r²SCAN gives Sr3B2N4 (Pm-3m, cubic) a B0 of 77 GPa. r2SCAN, against HSE06's band edges gives nitrogen at an interstitial site in Ga2Al4O9 (P-3c1, trigonal) a donor ionization energy ΔED from the conduction band edge of 4.40 eV, an EA − EV of 3.71 eV and a distance of the deepest charge transition level from the closer band edge of 2.91 eV. LDA gives the (331) surface plane of Heusler Ni2NbSn (spin-unpolarized) a surface energy γ of 1.69 J m-2. r2SCAN with independent particles and HSE06's gap gives wurtzite-stannite Cu2CdSiSe4 (gap: HSE06, wavelength: 589, thickness: 500) a polarization-dependent absorption edge shift of 0.16 eV, an optical absorption coefficient α at 589 nm of 3.81 per μm, a theoretical maximum solar cell efficiency for a film 500 nm thick of 26.6 % and a high-frequency dielectric constant ε∞ in the independent-particle approximation of 7.11. r²SCAN predicts that ScMoB4 (Immm) has an elongation of the equilibrium morphology of 1.12, a flatness of the equilibrium crystal habit of 1.018, a proportion of the equilibrium particle surface occupied by the dominant facet type of 67 %, a Wulff-averaged surface energy of 2.38 J m-2, a 5 nm particle formation energy of -0.561 eV atom⁻¹ and a degree of sphericity of the equilibrium crystal habit of 0.90. r²SCAN gives the (110) surface plane of Cu3GaSe4 (I-42m, tetragonal) a surface energy γ of 0.47 J m-2. r2SCAN+rVV10 gives the (101) surface of AgCu2GeTe4 (I-42m) a surface energy γ of 0.53 J m-2. HSE06 predicts that Cd2GeSe4 (I-4, tetragonal) has a calculated smallest direct gap of 1.93 eV, a calculated energy gap including spin-orbit interaction of 1.79 eV, a D_calc of 5.31 g/cc and an energy above the lowest-energy combination of other phases of 17 meV/atom. r²SCAN predicts that CeNiPb (F-43m, cubic) has a calculated smallest direct gap of 0.31 eV. r²SCAN gives Ca2Au2Pb (P4/mbm) a shear modulus G of 22 GPa and a modulus of elasticity in tension of 58 GPa. the study of doping limits (r2SCAN, against HSE06's band edges) predicts that ErSiO (R-3m, rhombohedral) has an n-type Fermi-level pinning position below the conduction band edge of -0.22 eV and a Fermi-level limit for hole doping, measured upward from the top of the valence band of -0.49 eV. r2SCAN+rVV10 gives MgCdS2 (Pmc21, orthorhombic) a D_calc of 3.51 g/cc, an energy above the lowest-energy combination of other phases of 26 meV/atom and an E_coh per atom of 3.54 eV atom⁻¹. HSE06 gives Sr2CuGaO3S (P4/nmm, tetragonal) a calculated energy band gap of 2.04 eV. In experiments on Sr2CuGaO3S (P4/nmm), the band gap is 2.43 eV (powder, diffuse reflectance). r²SCAN gives the (100) surface plane of ferrite (Fe) a vacuum work function of 3.73 eV. Experimentally, it has a work function of 4.6 eV (single crystal, (100) face, recommended from several methods). r²SCAN gives ZnAl2Te4 (I-4, tetragonal) a B0 of 35 GPa. r²SCAN predicts that the (10-11) surface plane of TaMn3 (P3m1, trigonal) has a surface energy γ of 2.46 J m-2.